First-principles data

crystal  symmetry  case  functional  remark  result  experiment
W₂TaCN₂  Amm2  -  PET-OMat-S (machine-learned potential)  without LO-TO splitting  top optical phonon 643 cm-1  -
Ga₄PtRhLi₂  R-3m  +2% biaxial strain in the (0001) plane, other dimensions held  r2SCAN  -  density of states within about 0.2 eV of the Fermi level 0.330 states/eV per atom; energy relative to the unstrained cell 8.950 meV/atom; mean in-plane stress, positive in tension 4.860 GPa  -
ordered W₀.₇₅Mo₀.₂₅S₂  P-6m2  -  PBE0@PBE  -  calculated smallest direct gap 2.886 eV  W0.75Mo0.25S2 (alloy, P63/mmc): optical gap 1.9 eV (1 layer, reflectance contrast at room temperature)
WHfO₄  Pc  -1.6% biaxial strain in the (010) plane  PBE  -  volume 11.0 Å³/atom  -
Ti2SiGe3  Cm  -  PET-OMat-S (machine-learned potential)  -  energy of formation -0.15 eV/atom  -
wurtzite InN  P63mc  -1.5% biaxial strain in the (11-20) plane  PBEsol  -  energy relative to the unstrained cell 4.812 meV/atom; mean in-plane stress, positive in tension -3.172 GPa  -
TaLaBa₂O₆  P4/mmm  -  AM05  -  volume 16.4 Å³/atom  -
MoHfTi₂C₄  P2/m  +2.4% uniaxial strain along [001]  PET-OMat-S (machine-learned potential)  -  volume 10.9 Å³/atom  -
NiMn  Amm2  -  optB88-vdW  -  volume 11.2 Å³/atom  NiMn (P4/mmm): volume 11.89 Å³/atom (diffraction)
AlBNAs  P-6m2  at 0.5 GPa  HSEsol  -  calculated band gap 0.30 eV  -
NbSSe  P-6m2  P-6m2 order with 5% unlike pairs  PBE+D3(BJ)  -  energy of formation -1.03 eV/atom  -
trigonal Se  P3121  +2% uniaxial strain along [11-20]  PBE+D3(BJ)  doubtful: it relaxed to a cell whose proportions differ from the given one's by over 8%  mean electron mass 0.11 m_e  -
HgZnS2  P63mc  +2.4% uniaxial strain along [11-20]  Stillinger-Weber (force field)  -  lowest optical phonon at the zone centre (negative if imaginary) 39.26 cm⁻¹  -
CaAg₂H₂Cl₂  P4/mmm  -  PET-MAD-S 1.6+D3(BJ) (machine-learned potential)  -  volume 21.0 Å³/atom  -
Cs2PbSnBr6  Fm-3m  -0.8% uniaxial strain along [001]  LDA  -  volume 37.4 Å³/atom  -
NbTiSr₂O₆  P4/mmm  -1.5% biaxial strain in the (001) plane  MACE-MPA-0 (machine-learned potential)  -  volume 12.7 Å³/atom  -